Computed values

Compound; Space group; measured; Theory; Volume [A^3/atom]
LiAuSe; Cmcm; -; r2SCAN+rVV10; 21.7
takedaite (Ca3(BO3)2); -; volume 11.59 Å³/atom (diffraction); r2SCAN+rVV10; 11.3